DFT (LDA) run on ordered Sc0.25In0.25Al0.5N (space group I-4), (001) biaxial strain, ε = -1% finished: cell volume per atom = 12 Å³/atom
DFT (LDA) run on Zr2Ag (space group I4/mmm) finished: cell volume per atom = 20 Å³/atom; vs experiment: volume = 21.08 Å³/atom (diffraction)
DFT-PBE run on ordered Sn0.25Ge0.5Si0.25O2 (space group Cmm2), (001) biaxial strain, ε = +1% finished: cell volume per atom = 10 Å³/atom
MACE-MPA-0 (machine-learned potential) run on Ni5CoFe6 (space group P4/mmm), (001) biaxial strain, ε = +1% finished: cell volume per atom = 12 Å³/atom
PET-OMAD-S+D3(BJ) (machine-learned potential) run on ZnTe (space group F-43m) finished: cell volume per atom = 27 Å³/atom; vs experiment: volume = 28.22 Å³/atom (diffraction)
PET-OMat-S (machine-learned potential) run on GaAlPAs (space group P3m1), +0.5% biaxial strain in the (0001) plane finished: cell volume per atom = 22 Å³/atom
DFT-PBEsol run on BiAuSSe (space group R3m), P = 3 GPa finished: cell volume per atom = 28 Å³/atom
DFT-PBEsol run on AlGa2P3 (space group P3m1), (0001) biaxial strain, ε = +2.4% finished: cell volume per atom = 21 Å³/atom
vdW-DF run on Sn2NiAu (space group P-3m1) finished: cell volume per atom = 22 Å³/atom
PBE+D3(BJ)-ATM+SOC run on HfSiSe (space group P4/nmm), +2% biaxial strain in the (001) plane finished: cell volume per atom = 18 Å³/atom; vs experiment: unstrained HfSiSe (P4/nmm): volume = 18.27 Å³/atom (diffraction)
SevenNet-0 (machine-learned potential) run on alpha-Sn (space group Fd-3m) finished: cell volume per atom = 37 Å³/atom; vs experiment: volume = 34.19 Å³/atom (diffraction)
DFT (r2SCAN) run on GeSi5 (space group Pmma), -1.6% uniaxial deformation along [010] finished: cell volume per atom = 20 Å³/atom